Computed values

Crystal & Space group & Case & Theory & Remark & Result & observed \\
\hline
ordered CdS$_{0.5}$Se$_{0.25}$Te$_{0.25}$ & Pmm2 & - & HSE06 & - & density 5.220 g/cm³; mean distance to the nearest neighbour 2.625 Å & - \\
Sc$_5$Pb$_4$ intermetallic & C2/m & - & rVV10 & - & density of states within about 0.2 eV of the Fermi level 0.780 states/eV per atom & - \\
iron manganese oxide (FeMnO$_3$) & P2$_1$/m & - & PBEsol+SOC & - & density of states within about 0.2 eV of the Fermi level 0.374 states/eV per atom; largest spin moment on one atom 3.630 μB; largest orbital moment on one atom, in size 0.049 μB & - \\
FePtAl$_2$ intermetallic & P4/mmm & - & PBEsol & - & lowest optical phonon at the zone centre (negative if imaginary) 136.0 cm⁻¹ & - \\
Rh2Pd3Pt3 & C222 & - & r2SCAN & - & volume 15 Å³ per atom & - \\
ZrTaMo$_4$ intermetallic & Cmmm & - & r2SCAN & - & density of states within about 0.2 eV of the Fermi level 0.511 states/eV per atom & - \\
C$_6$H$_8$N$_2$Te$_2$ & P2$_1$/c & pressurized to 4.5 GPa & LDA & - & density of states within about 0.4 eV of the Fermi level 0.095 states/eV per atom & - \\
uranium copper phosphide (UCu$_2$P$_2$) & P$\bar{3}$m1 & - & TM & - & density of states within about 0.2 eV of the Fermi level 0.518 states/eV per atom; spin polarisation near the Fermi level 99.17 %; largest spin moment on one atom 1.970 μB & ordered moment 2 μB (for U) \\
Sr2HfO4 & I4/mmm & at 15 GPa & HSE06 & - & volume 14 Å³ per atom & - \\
niobium molybdenum selenide (NbMoSe$_5$) & P2$_1$/m & in the unit cell of NbCrSe$_5$ & HSE06 & - & calculated band gap 0.0 eV & - \\
Zr$_3$Cr$_2$C$_2$N$_3$ & I4mm & - & revTPSS & doubtful: it includes the strain energy of another functional's geometry & formation energy -0.9 eV per atom & - \\
NaCaClBr$_2$ & Cmcm & - & PBEsol & without LO-TO splitting & highest zone-center phonon 236 cm⁻¹ & - \\
C2Cl3N & Cmc21 & at 3 GPa & mBEEF & - & hole mass (harmonic mean over directions) 1.960 m_e & - \\
Mo$_3$PtS$_7$Te & Pm & -1.2% uniaxial deformation along [100] & OFR2 & doubtful: the average over energy may be far from the value at the Fermi level itself, and can even change the other way & density of states within about 0.4 eV of the Fermi level 0.145 states/eV per atom & - \\
2H-YCuO$_2$ & P6$_3$/mmc & ε$_{biax}$ = -3% in the (0001) plane & GW (G0W0 from r2SCAN) & - & calculated smallest direct gap 3.693 eV; median energy of the optical transitions 7.958 eV & - \\
AgAlTe$_2$ (silver aluminum ditelluride) & I$\bar{4}$2d & ε$_{biax}$ = -1.5% in the (100) plane & HSE06 & - & volume 30 Å³ per atom & unstrained AgAlTe2 (I-42d): volume 29.31 Å³/atom (diffraction) \\
barium chromium sulfide (BaCrS$_2$) & P4/nmm & - & HSE12s & - & magnetic moment 1.0 μB per atom & - \\
ordered ZrFe$_4$Si$_{0.5}$Ge$_{1.5}$ & Amm2 & ferromagnetic (100) planes stacked antiferromagnetically & PBEsol & - & volume 13 Å³ per atom & - \\
CoPt2 & Immm & spins parallel & PBEsol & - & magnetic moment 0.9 μB per atom & - \\
Y$_6$In$_2$CN & P4/mmm & - & LAK & - & calculated band gap 0.0 eV & - \\
B$_6$NP$_5$ & Pmm2 & ε$_{biax}$ = -1.5% in the (001) plane & r2SCAN+D4 & - & hole mass (harmonic mean over directions) 0.277 m_e; median energy of the optical transitions 6.776 eV & - \\
Nb2Re2S7Te & Pm & - & HSE06+D3(BJ) & - & calculated smallest direct gap 1.679 eV; hole mass (harmonic mean over directions) 1.432 m_e & - \\
Sc3CrN4 & P2/c & - & PBEsol & not the ground state & magnetic moment 0.3 μB per atom & - \\
CoNiCu$_2$ intermetallic & P$\bar{6}$m2 & - & HSE06 & doubtful & volume 12 Å³ per atom & - \\
NbMo & Pm-3m & -1% uniaxial strain along [110] & PBEsol & without LO-TO splitting & highest zone-center phonon 261 cm⁻¹ & - \\
GePb$_8$C$_3$ & P3m1 & - & mBEEF & - & formation energy 0.8 eV per atom & - \\
Zr$_6$CuSn intermetallic & Pm$\bar{3}$ & - & PET-OMAD-S (machine-learned potential) & - & shear modulus (Hill average) 38.78 GPa; Young's modulus (Hill average) 103.1 GPa; elastic constant C11 186.4 GPa; elastic constant C12 57.66 GPa; elastic constant C44 27.28 GPa; Poisson's ratio (Hill average) 0.329 & - \\
Zr$_4$Ti$_2$MoBi intermetallic & Amm2 & - & PBEsol & - & bulk modulus 112 GPa & - \\
barium cadmium indium silicide (Ba$_2$Cd$_4$InSi$_3$) & P$\bar{4}$m2 & - & HSE06 & - & formation energy -0.2 eV per atom & - \\
SrGe2Te3 & P-3m1 & - & PBEsol & - & elastic constant C13 35.80 GPa; elastic constant C33 82.44 GPa; elastic constant C44 48.28 GPa; Poisson's ratio (Hill average) 0.225; longitudinal speed of sound in a polycrystal 3.944 km/s; transverse speed of sound in a polycrystal 2.349 km/s & - \\
vanadium tin sulfide (VSn$_4$S$_{10}$) & P$\bar{3}$m1 & in the unit cell of VSn$_4$Se$_{10}$ & BEEF-vdW & - & magnetic moment 0.1 μB per atom & - \\
indium gallium sulfide (InGaS$_3$) & Cmc2$_1$ & (010)-plane biaxial strain: +2.4%, cell clamped out of plane & r2SCAN+D3(BJ) & - & mean distance to the nearest neighbour 2.349 Å; shortest distance from S to its first shell of neighbours 2.255 Å; longest distance from S to its first shell of neighbours 2.721 Å & - \\